Calculated properties

Calculations on Sc5CN4 [I4/m] with r²SCAN, from the Fermi surface yield a ⟨ωp⟩ of 3.33 eV.
With r²SCAN+rVV10, we obtain for NdSb2 (neodymium diantimonide) [Cmce, #64] (remark: 4f moments left out) a net magnetic moment μ of 0.00 μB per atom.
With r²SCAN+rVV10, we obtain for BaSe3 (barium triselenide) [P-42_1m, #113] a B0 of 37 GPa.
With r2SCAN meta-GGA, we obtain for Al1 La2 O6 Sc1(100) surface [P2_1/c, #14] a surface energy of 1.41 J/m².
With r2SCAN meta-GGA, we obtain for Be1 Hf1 Lu2 Mg2 O12 Ti2 [I4_1/acd, #142] a volume per atom of 10.9 A^3/atom.
With r2SCAN meta-GGA, we obtain for Ir5 Si3 [R-3m, #166] a logarithmic average phonon frequency ω_log in r2SCAN of 15.1 meV and a λ⟨ω²⟩ (r2SCAN) of 136 meV².
Calculations on Ga1 Mg1 N3 Ti1 [Cc, #9] with r²SCAN, of the electrons alone, at long wavelengths yield a birefringence δ of 0.081 and a refr. index of 2.414.
Calculations on Ga1 S4 Sb1 [I-4, #82] with r²SCAN+rVV10 yield an E_f of -0.37 eV atom⁻¹.
Calculations on Hf2 N2 O1 [P1, #1] with HSE06 hybrid DFT yield a net magnetic moment μ of 0.00 μB per atom.
With r²SCAN+rVV10, we obtain for Cd1 I6 Sn1 [R3, #146] a crystal density of 5.33 g/cm³, a formation energy with respect to competing phases of 29 meV/atom and a cohesive energy (E_coh) of 2.18 eV atom⁻¹.
With the Boltzmann equation for a metal (on r²SCAN's electron-phonon coupling, with PBEsol's spin-orbit correction), we obtain for rock-salt scandium antimonide (spin-orbit: if heavy) a phonon contribution to the electrical resistivity at 300 K at the r2SCAN level, with any spin-orbit coupling (SOC) correction included of 17.91 μΩ-cm, a r2SCAN electron-phonon resistivity at 300 K in the lowest-resistivity direction, including any SOC correction of 17.91 μΩ-cm, a ρ_max/ρ_min over directions (r2SCAN, SOC-corrected where applicable) of 1.00, an electronic mean free path ℓ at T = 300 K from r²SCAN, with any spin–orbit coupling correction included of 28.2 nm, a Drude relaxation time at 300 K (r2SCAN, with any spin-orbit correction) of 41.0 fs and a 300 K resistivity of 8-nm-wide square nanowires from r2SCAN, corrected for spin-orbit interaction where applicable of 65.5 μΩ-cm.
Calculations on As1 Ge1 Mg1 P1 [I2_12_12_1, #24] with HSE06 hybrid DFT yield a calculated Eg (direct) of 1.96 eV.
With linear response in r²SCAN, we obtain for Ba3 Nb4 O12 [Im-3m, #229] (spin-orbit: if heavy) a dimensionless e-ph coupling constant of 0.23.
Calculations on Be1 Cu2 Ge1 Se4 [I-42m, #121] with a learned potential, harmonic, on a structure that the potential relaxed and DFT didn't yield a frequency of the softest zone-centre optic mode with a machine-learning interatomic potential (negative when imaginary) of 76 cm-1, a ML-potential frequency of the top Gamma-point phonon excluding the LO shift of 524 cm-1, a lowest phonon frequency at cell-doubling wavevectors from a machine-learning potential (negative if imaginary) of 49 cm-1, a most negative phonon frequency (MLIP, 0 if no imaginary modes) of 0 cm-1, a phonon ω_max (MLIP) of 533 cm-1 and a MLIP-predicted mean phonon wavenumber of 200 cm-1.
With r2SCAN meta-GGA, we obtain for In3 Mo4 Se8 [R-3m, #166] a calculated Eg of 0.00 eV.
Calculations on Pb1 S4 Sr3 [Pm-3m, #221] with HSE06 hybrid DFT yield a calculated Eg (direct) of 1.91 eV.
Calculations on Ge4Te3S [R-3m] (temperature: 600, bands: hse06, carriers: holes, doping: 19) with perturbation theory (r²SCAN) yield a high-frequency dielectric constant used as input to AMSET of 19.5.
Calculations on TaSe2 (tantalum diselenide) [R-3m, #166] with r²SCAN, for the best-conducting or the mean polarisation (remark: above a zero of ε1 at 2.38 eV that is too damped to count) yield a lowest plasmon energy (best-conducting or mean polarization) of 20.53 eV.
Calculations on C2 Mo1 Re3 [P-6m2, #187] with r2SCAN meta-GGA yield a G-modulus of 258 GPa and a Young's modulus (Y) of 637 GPa.
Calculations on Ti2GeO6 [P42/mnm] with r²SCAN, of the electrons alone, at long wavelengths yield a birefringence δ of 0.195 and a refr. index of 2.442.
Calculations on LiTiS2 (lithium titanium disulfide) [P6_3/mmc, #194] with r2SCAN meta-GGA yield a largest site-resolved magnetic moment of 0.72 μB, a magnetization of 0.00 T and an energy gain of the FM state over the most stable alternative spin configuration of -1.7 meV per magnetic atom.
Calculations on Hf3 O12 Pb4 Ti1 [Pc, #7] with r2SCAN meta-GGA yield a B0 of 98 GPa.
Calculations on Bi2 Co2 Sc1 Ta1 [I-42d, #122] with DFT (PBEsol) yield a crystal density of 11.37 g/cm³ and a formation energy with respect to competing phases of 75 meV/atom.
Calculations on RbAgCdTe2 [Cccm] with Boltzmann equation in r²SCAN+rVV10 yield an average phonon linewidth-to-frequency ratio at 300 K from the Boltzmann transport equation with r2SCAN of 21.80 %.
With r2SCAN meta-GGA, we obtain for Bi4 O13 Rh4 [F-43m, #216] a net magnetic moment μ of 0.00 μB per atom.
Calculations on Lu2Si2O7 (lutetium pyrosilicate) [C2/m, #12] with HSE06 hybrid DFT yield a calculated Eg of 6.54 eV. Experimentally, it has an optical gap of 7.15 eV (10 K, exciton peak in synchrotron VUV luminescence excitation).
Calculations on Hf1 Ni1 O7 Si2 [C2, #5] with r²SCAN+U yield a volume per atom of 11.3 A^3/atom.
With r²SCAN+rVV10, we obtain for Pt1 Rh3 Sb1 Te3 Y4 [R3m, #160] a G-modulus of 50 GPa and a Young's modulus (Y) of 130 GPa.
With r2SCAN meta-GGA, we obtain for Ge1 Sn3 [P-4, #81] a net magnetic moment μ of 0.00 μB per atom.
With r2SCAN meta-GGA, we obtain for Ba1 Li2 Mg4 [I4/mmm, #139] a crystal density of 2.13 g/cm³, a formation energy with respect to competing phases of 58 meV/atom, a cohesive energy (E_coh) of 1.73 eV atom⁻¹ and an electronic density of states at the Fermi level N(EF) of 0.51 per eV per atom.
With r2SCAN meta-GGA, we obtain for ZnGeO3 [Pca21] (temperature: 300) a lattice thermal conductivity along the most conductive direction at 300 K (BTE, r2SCAN) of 5.44 W/(m K), a κL (avg., isotopically pure, 300 K, r2SCAN-BTE) of 5.42 W/(m K), a proportion of heat-carrying phonon scattering due to four-phonon interactions in an r2SCAN BTE calculation at 300 K of 6.7 %, a phonon mean free path at 50% cumulative lattice thermal conductivity at 300 K (BTE, r2SCAN) of 45.7 nm, a κph,a (300 K, r2SCAN BTE) of 5.30 W/(m K) and a κL along b at 300 K (r2SCAN, phonon BTE) of 5.44 W/(m K).
Calculations on YPtRh2O6 [Cmmm] with r2SCAN meta-GGA (remark: the magnetic order is undecided) yield a largest site-resolved magnetic moment of 0.14 μB, a magnetization of 0.06 T and a magnitude of the spin polarisation P at the Fermi energy of 62 %.